{"formula": "intermetallic Sr2BaAl", "sg": "P4mm, No. 99", "xc": "r2SCAN+SOC", "density of states within about 0.2 eV of the Fermi level [states/eV per atom]": 0.763}
{"formula": "strontium magnesium zinc silicide SrMgZnSi2", "sg": "I-4m2, No. 119", "xc": "DFT (r2SCAN)", "density of states within about 0.2 eV of the Fermi level [states/eV per atom]": 0.190, "Drude plasma energy (mean over directions) [eV]": 2.599, "Drude plasma energy (in the basal plane) [eV]": 2.596, "Drude plasma energy (along c) [eV]": 2.603, "resistivity times mean free path, ρλ (mean over directions) [10⁻¹⁶ Ω m²]": 43.49, "resistivity times mean free path, ρλ (in the basal plane) [10⁻¹⁶ Ω m²]": 44.38}
{"formula": "MgGa5", "sg": "P-62m", "xc": "LDA (VWN)", "remark": "doubtful", "density of states within about 0.2 eV of the Fermi level [states/eV per atom]": 0.362}
{"formula": "intermetallic W2Mo", "sg": "Cmmm, No. 65", "xc": "WC", "density of states within about 0.2 eV of the Fermi level [states/eV per atom]": 0.511}
{"formula": "intermetallic Y2PtCu", "sg": "Amm2, No. 38", "xc": "DFT (r2SCAN)", "density of states within about 0.2 eV of the Fermi level [states/eV per atom]": 0.593, "mean Fermi velocity [10⁵ m/s]": 4.350}
{"formula": "A15 Nb3Sn", "case": "ε_[111] = +2%, uniaxial", "xc": "rSCAN", "density of states within about 0.2 eV of the Fermi level [states/eV per atom]": 1.317}
{"formula": "calcium tantalum nitride CaTaN2", "sg": "R-3m, No. 166", "xc": "DFT (LDA)", "density of states within about 0.2 eV of the Fermi level [states/eV per atom]": 0.323, "mean Fermi velocity [10⁵ m/s]": 5.943, "Drude plasma energy (mean over directions) [eV]": 5.452, "Drude plasma energy (in the basal plane) [eV]": 5.959, "Drude plasma energy (along c) [eV]": 4.263, "resistivity times mean free path, ρλ (mean over directions) [10⁻¹⁶ Ω m²]": 11.18}
{"formula": "molybdenum boride MoB3", "sg": "R-3m, No. 166", "case": "biaxially strained by +1.6% in the (0001) plane", "xc": "LDA (VWN)", "density of states within about 0.2 eV of the Fermi level [states/eV per atom]": 0.119}
{"formula": "CoNi3Pt2", "sg": "P3m1", "xc": "DFT (PBEsol)", "density of states within about 0.2 eV of the Fermi level [states/eV per atom]": 1.405, "spin polarisation near the Fermi level [%]": -64.56, "shear modulus (Hill average) [GPa]": 98.82, "Young's modulus (Hill average) [GPa]": 261.3, "elastic constant C11 [GPa]": 435.9, "elastic constant C12 [GPa]": 180.7}
{"formula": "barium vanadium nickel phosphide BaVNiP2", "sg": "I-4m2, No. 119", "case": "(110) biaxial strain, ε∥ = +1.6%, ε⊥ = 0", "xc": "hybrid DFT (HSE06)", "density of states within about 0.2 eV of the Fermi level [states/eV per atom]": 0.173, "spin polarisation near the Fermi level [%]": 53.32, "largest spin moment on one atom [μB]": 1.662}
{"formula": "molybdenum arsenide MoAs2", "sg": "C2/m, No. 12", "case": "strained +4.5% in shear between [001] and [010]", "xc": "DFT (r2SCAN)", "density of states within about 0.2 eV of the Fermi level [states/eV per atom]": 0.318, "energy relative to the unstrained cell [meV/atom]": 8.035, "shear stress [GPa]": 3.373}
{"formula": "cobalt nitride Co4N", "sg": "Pm-3m, No. 221", "case": "biaxially strained by +3% in the (111) plane", "expt.": "Co4N (Pm-3m): ordered moment = 1.75 μB (film, for Co, 17 K, polarised neutron reflectivity at 0.5 T)", "xc": "DFT (PBEsol)", "density of states within about 0.2 eV of the Fermi level [states/eV per atom]": 1.338, "spin polarisation near the Fermi level [%]": -78.61, "largest spin moment on one atom [μB]": 1.947, "energy relative to the unstrained cell [meV/atom]": 18.98, "mean in-plane stress, positive in tension [GPa]": 9.836}
{"formula": "MoAsP", "sg": "C2/m, No. 12", "xc": "DFT (r2SCAN)", "density of states within about 0.2 eV of the Fermi level [states/eV per atom]": 0.356, "shear modulus (Hill average) [GPa]": 99.92, "Young's modulus (Hill average) [GPa]": 248.3, "Poisson's ratio (Hill average)": 0.243, "longitudinal speed of sound in a polycrystal [km/s]": 6.479, "transverse speed of sound in a polycrystal [km/s]": 3.776}
{"formula": "TaNb2Ge6", "sg": "C222", "xc": "vdW-DF3-opt1", "density of states within about 0.2 eV of the Fermi level [states/eV per atom]": 0.395}
{"formula": "intermetallic Cr2Co", "sg": "Fd-3m, No. 227", "case": "biaxially strained by -1% in the (111) plane", "xc": "mBEEF", "remark": "doubtful: the average over energy may be far from the value at the Fermi level itself, and can even change the other way", "density of states within about 0.2 eV of the Fermi level [states/eV per atom]": 0.857}
{"formula": "intermetallic NbPt3", "sg": "Pm-3m, No. 221", "xc": "PBEsol+SOC", "density of states within about 0.2 eV of the Fermi level [states/eV per atom]": 1.343, "mean Fermi velocity [10⁵ m/s]": 2.170}
{"formula": "Zr2S2SeTe", "sg": "P3m1, No. 156", "xc": "rVV10", "density of states within about 0.2 eV of the Fermi level [states/eV per atom]": 0.276, "shear modulus (Hill average) [GPa]": 20.41, "Young's modulus (Hill average) [GPa]": 51.01, "elastic constant C11 [GPa]": 96.36, "elastic constant C12 [GPa]": 20.74, "elastic constant C13 [GPa]": 12.89}
{"formula": "intermetallic Ta4NiAl", "sg": "I422, No. 97", "xc": "hybrid DFT (HSE06)", "density of states within about 0.2 eV of the Fermi level [states/eV per atom]": 0.766}
{"formula": "BaLa2Cd", "sg": "P4mm", "xc": "DFT (r2SCAN)", "density of states within about 0.2 eV of the Fermi level [states/eV per atom]": 1.338, "Drude plasma energy (mean over directions) [eV]": 3.187, "Drude plasma energy (in the basal plane) [eV]": 3.438, "Drude plasma energy (along c) [eV]": 2.613, "resistivity times mean free path, ρλ (mean over directions) [10⁻¹⁶ Ω m²]": 16.58, "resistivity times mean free path, ρλ (in the basal plane) [10⁻¹⁶ Ω m²]": 14.12}
{"formula": "ScPd2AgGa2", "sg": "P-3m1", "xc": "r2SCAN+D3(BJ)", "density of states within about 0.2 eV of the Fermi level [states/eV per atom]": 0.393}
{"formula": "L10 TiGa", "sg": "P4/mmm", "xc": "DFT (LDA)", "density of states within about 0.2 eV of the Fermi level [states/eV per atom]": 0.674, "mean Fermi velocity [10⁵ m/s]": 4.311}
{"formula": "intermetallic MgLaScCd", "sg": "F-43m, No. 216", "case": "ε_[100] = +2%, uniaxial", "xc": "DFT (PBEsol)", "density of states within about 0.2 eV of the Fermi level [states/eV per atom]": 1.223, "mean Fermi velocity [10⁵ m/s]": 2.399, "energy relative to the unstrained cell [meV/atom]": 1.621, "uniaxial stress, positive in tension [GPa]": 1.066}
{"formula": "intermetallic Mo2RhNi", "sg": "P4/mmm, No. 123", "xc": "rMS-RPBEl", "density of states within about 0.2 eV of the Fermi level [states/eV per atom]": 0.828, "mean Fermi velocity [10⁵ m/s]": 3.456}
{"formula": "ordered Al0.5In0.5Sc", "sg": "Pmmm, No. 47", "xc": "WC", "density of states within about 0.2 eV of the Fermi level [states/eV per atom]": 0.878, "mean Fermi velocity [10⁵ m/s]": 2.657}
{"formula": "T′-La2CuO4", "sg": "I4/mmm, No. 139", "xc": "DFT (r2SCAN)", "density of states within about 0.2 eV of the Fermi level [states/eV per atom]": 0.108}
{"formula": "ordered AuIn0.2Al0.8", "sg": "P4/mmm, No. 123", "xc": "TM", "density of states within about 0.2 eV of the Fermi level [states/eV per atom]": 0.342}
{"formula": "D019 Fe3Ga", "sg": "P63/mmc", "case": "-0.8% biaxial strain in the (10-10) plane", "expt.": "unstrained Fe3Ga (Fm-3m): ordered moment = 1.7 μB (for Fe)", "xc": "MS-B86bl", "density of states within about 0.2 eV of the Fermi level [states/eV per atom]": 0.558, "spin polarisation near the Fermi level [%]": -46.49, "largest spin moment on one atom [μB]": 2.358, "energy relative to the unstrained cell [meV/atom]": 1.608, "mean in-plane stress, positive in tension [GPa]": -2.118}
{"formula": "intermetallic CaLaPdAu", "sg": "F-43m, No. 216", "xc": "r2SCAN-L", "density of states within about 0.2 eV of the Fermi level [states/eV per atom]": 0.633, "mean Fermi velocity [10⁵ m/s]": 5.485}
{"formula": "intermetallic MgScTa", "sg": "I4mm, No. 107", "case": "in the MgScZr lattice", "xc": "DFT (PBEsol)", "density of states within about 0.2 eV of the Fermi level [states/eV per atom]": 0.957, "mean Fermi velocity [10⁵ m/s]": 2.752, "Drude plasma energy (mean over directions) [eV]": 3.212, "Drude plasma energy (in the basal plane) [eV]": 3.786, "Drude plasma energy (along c) [eV]": 1.508, "resistivity times mean free path, ρλ (mean over directions) [10⁻¹⁶ Ω m²]": 16.29}
{"formula": "WTiSiGe3", "sg": "Amm2, No. 38", "xc": "hybrid DFT (HSE06)", "density of states within about 0.2 eV of the Fermi level [states/eV per atom]": 0.295}
{"formula": "Ta2V2GeSi", "sg": "P4mm, No. 99", "xc": "DFT (r2SCAN)", "density of states within about 0.2 eV of the Fermi level [states/eV per atom]": 0.514}
{"formula": "intermetallic YPd2Al", "sg": "P63/mmc, No. 194", "case": "at 12 GPa", "xc": "r2SCAN+SOC", "density of states within about 0.2 eV of the Fermi level [states/eV per atom]": 0.515}